gamma′-AlCu<sub>3</sub>
functional: HSE06
near-Fermi-level density of states (DOS, window half-width ≈ 0.4 eV): 0.255 states/eV per atom

L12 NbRh<sub>3</sub>, Al substituting for Rh, 4.17% Al
functional: HSEsol
near-Fermi-level density of states (DOS, window half-width ≈ 0.4 eV): 0.383 states/eV per atom

Hf2Nb2TiC5 (space group R3m), W substituting for Ti, 1 in 4
functional: r2SCAN
near-Fermi-level density of states (DOS, window half-width ≈ 0.4 eV): 0.278 states/eV per atom

GaPd<sub>5</sub>Y (space group No. 123), Al substituting for Ga, 1 in 4
functional: PBEsol
near-Fermi-level density of states (DOS, window half-width ≈ 0.4 eV): 0.455 states/eV per atom

YScRhPt (space group P4mm), neutral Sc vacancy, 32-atom cell
functional: r2SCAN
near-Fermi-level density of states (DOS, window half-width ≈ 0.4 eV): 0.472 states/eV per atom

Si5C3 (space group P3m1), neutral C interstitial, 32-atom cell
functional: HSE06
near-Fermi-level density of states (DOS, window half-width ≈ 0.4 eV): 0.108 states/eV per atom

CHf<sub>3</sub>N<sub>3</sub>Zr<sub>3</sub> (space group No. 8), Bi substituting for Hf (next to 3 N), 1 in 9
functional: HISS
near-Fermi-level density of states (DOS, window half-width ≈ 0.4 eV): 0.251 states/eV per atom

Fe<sub>3</sub>Sn (space group No. 194)
functional: r2SCAN
near-Fermi-level density of states (DOS, window half-width ≈ 0.4 eV): 0.517 states/eV per atom
spin polarization P close to the Fermi level: -25.76 %
maximum site-projected spin moment: 2.600 Bohr magnetons
expt.: ordered moment = 2.2 μB (for Fe, saturation magnetisation)